DFT results

| formula | space group | case | theory | remark | result | experimental value |
|---|---|---|---|---|---|---|
| TiSiO4 (titanium orthosilicate) | F-43m, No. 216 | +1.2% shear strain between [110] and [001] | PET-MAD-S 1.6 (machine-learned potential) | - | lowest zone-center optical phonon frequency (negative if imaginary) -42.98 1/cm | - |
| SrMg2 | I4/mmm | - | r2SCAN | - | DOS near EF (about ±0.4 eV) 0.623 states/eV per atom | - |
| Sc2GaAlN4 | P3m1 | +1.6% biaxial strain in the (0001) plane | PBEsol | - | atomic volume 12.7 Å³ per atom | - |
| C (carbon) | R-3m, No. 166 | +0.5% uniaxial strain along [11-20] | GFN1-xTB (tight binding) | - | energy relative to the unstrained structure 0.709 meV/atom; applied uniaxial stress (σ > 0 for tension) 5.276 GPa | - |
| FeCo2Ni | P4/mmm | on the lattice of FePt2Ni | PBE | - | magnetization M 1.76 μ_B/atom | - |
| TiVO4 | R-3m, No. 166 | on the lattice of TiZrO4 | BLYP | - | magnetization M 0.17 μ_B/atom | - |
| ordered Hf0.5Zr0.5Se2 | C2/m, No. 12 | +0.5% biaxial strain in the (100) plane | PET-OMat-S+D3(BJ) (machine-learned potential) | without LO-TO splitting | highest optical phonon frequency at Γ 242 1/cm | - |
| MoAs (molybdenum monoarsenide) | P63/mmc, No. 194 | on the lattice of CrAs | rSCAN | - | computed Eg 0.00 eV | - |
| Fe2Ni | P-3m1, No. 164 | -1% biaxial strain in the (0001) plane | PET-OMat-S (machine-learned potential) | - | energy relative to the unstrained structure 2.388 meV/atom; mean in-plane normal stress in the tension-positive convention -3.386 GPa | - |
| zinc silicate-II | - | +1.5% biaxial strain in the (001) plane | r2SCAN | - | CBM effective mass 0.35 m_e | - |
| K2Si2O5 (potassium disilicate) | I41/a, No. 88 | -2% biaxial strain in the (110) plane | PET-OMAD-S (machine-learned potential) | - | atomic volume 16.2 Å³ per atom | unstrained K2Si2O5 (Cc): volume 15.15 Å³/atom (150 K, diffraction) |
| ordered Mg0.4Zn0.6Se | R3m, No. 160 | - | MACE-MPA-0 (machine-learned potential) | - | atomic volume 25.2 Å³ per atom | - |
| cubic barium titanate | Pm-3m, No. 221 | +4.5% uniaxial strain along [001], other dimensions held | PBE | - | energy relative to the unstrained structure 19.92 meV/atom; applied uniaxial stress (σ > 0 for tension) 9.929 GPa | - |
| cubic cesium tin bromide | - | - | PBEsol | - | a 5.753 angstrom; mass density 4.285 g/cm^3; ⟨dNN⟩ 3.115 angstrom; shortest Br–neighbor distance in the first coordination shell 2.876 angstrom; maximum first-shell bond length around bromine 2.876 angstrom | a = 5.803 Å (cubic perovskite, 300 K, powder XRD) |
| ordered Hf0.5Zr0.5Cl4 | P2, No. 3 | -1.5% biaxial strain in the (001) plane | HSE06@PBE | - | computed minimum direct energy gap 5.205 eV | - |
| ordered Mg0.5Zn0.5O | P4mm, No. 99 | +1.5% uniaxial strain along [001], other dimensions held | PBEsol | - | energy relative to the unstrained structure 1.564 meV/atom; applied uniaxial stress (σ > 0 for tension) 3.791 GPa | - |
| Na4B2O5 | C2/c, No. 15 | +1% biaxial strain in the (100) plane | PBE | without LO-TO splitting | highest optical phonon frequency at Γ 1326 1/cm | - |
| Ni2MnHg | Fm-3m, No. 225 | - | PBE | - | magnetization M 1.15 μ_B/atom | - |
| cubic potassium tantalate | - | - | HSE06@PBE | - | computed Eg 3.96 eV | band gap 3.5 eV (n-type) |
| Sn2SeO3 | R-3m, No. 166 | - | HSE06@PBE | - | computed minimum direct energy gap 2.712 eV | - |
| RuN (ruthenium nitride) | P-62m, No. 189 | - | PET-OMat-S (machine-learned potential) | - | atomic volume 10.8 Å³ per atom | - |
| ZrTiSe4 | - | sheet, +2% biaxial strain in its plane | RPBE | - | electron affinity 5.29 eV | - |
| Pb5C4Ge | R3m, No. 160 | - | rev-vdW-DF2 | - | atomic volume 20.8 Å³ per atom | - |
| AgCuAl2 | P-6m2, No. 187 | -0.5% biaxial strain in the (0001) plane | PBE | - | DOS near EF (about ±0.2 eV) 0.244 states/eV per atom; energy relative to the unstrained structure 0.430 meV/atom; mean in-plane normal stress in the tension-positive convention -1.046 GPa | - |